Calculated properties

According to PET-MAD-S 1.6+D3(BJ) (machine-learned potential), K2ThSnSeS3 (space group Pm) has a G_VRH of 24.75 GPa, a Young's modulus E in the Hill approximation of 60.71 GPa, an ω_max(Γ) of the simulation cell of 283.9 cm-1, an energy relative to the composition-weighted average of K2ThSnSe4 and K2ThSnS4 in their P2/m forms of 9.246 meV atom⁻¹, a ν (Hill average) of 0.226 and a speed of sound (longitudinal, polycrystalline) of 3.973 km s⁻¹. At the r²SCAN level, Lu2NiZn (space group Amm2) shows a calculated band-gap energy of 0.00 eV. According to HSE06, Nb2O6Sn (space group C2/c, No. 15) (-2.4% [100] uniaxial strain) has a calculated minimum direct band gap of 2.599 eV. According to rigid-ion Morse (force field), Zn2Al2O5 (space group Ima2) has a mean atomic volume of 9.5 Å³/atom. At the PBEsol level, AlAs3B2 (space group I-4m2, No. 119) (pressurized to 2.5 GPa) (remark: without LO-TO splitting) shows a highest optical phonon frequency at Γ of 663 cm-1. When unstrained Cu2GeHgS4 (I-42m) is measured, the volume is 19.84 Å³/atom (diffraction). At the HSE06 level, stannite Cu2GeHgS4 (space group I-42m, No. 121) (+0.5% biaxial strain parallel to (110)) shows a mean atomic volume of 20.3 Å³/atom. At the SevenNet-l3i5 (machine-learned potential) level, CoFe7 (space group R-3m, No. 166) shows a lowest zone-center optical phonon frequency (negative if imaginary) of 120.9 cm-1. At the HSE06 level, Al2Fe3Sn (space group P4/mmm, No. 123) (remark: doubtful) shows a lowest zone-center optical phonon frequency (negative if imaginary) of 41.01 cm-1. At the PET-OMat-S+D3(BJ) (machine-learned potential) level, S3Se3Sn2Zr (space group P3m1, No. 156) shows a second-order elastic constant C44 of 8.57 GPa and a ν (Hill average) of 0.253. At the PBEsol level, Ag2LaPt3 (space group Cmmm, No. 65) shows a mean atomic volume of 19.0 Å³/atom. According to vdW-DF-C09, rock-salt AlN (-1.5% biaxial strain parallel to (111)) has an elastic strain energy of 8.515 meV atom⁻¹ and a ⟨σ∥⟩ (tension positive) of -11.32 GPa. At the MACE-MPA-0 (machine-learned potential) level, BeCaSSe (space group P3m1, No. 156) shows a lowest zone-center optical phonon frequency (negative if imaginary) of 68.52 cm-1. According to BEEF-vdW, As4GaIn4P (space group Imm2, No. 44) (-2.4% [010] uniaxial strain) has a calculated band-gap energy of 0.00 eV. At the optB88-vdW level, AlGa5In2P8 (space group P3m1, No. 156) shows a harmonic average of the effective mass of holes over crystal directions of 0.317 mₑ. In experiments on unstrained Cu2O (cuprite, Pn-3m), the band gap is 2.17 eV. According to PBEsol, Cu2O (space group Pn-3m) (+2.25% uniaxial strain along [111]) has a calculated band-gap energy of 0.53 eV. According to MACE-MPA-0 (machine-learned potential), N2NaTa (space group R-3m, No. 166) (pressurized to 5 GPa) has a mean atomic volume of 11.9 Å³/atom.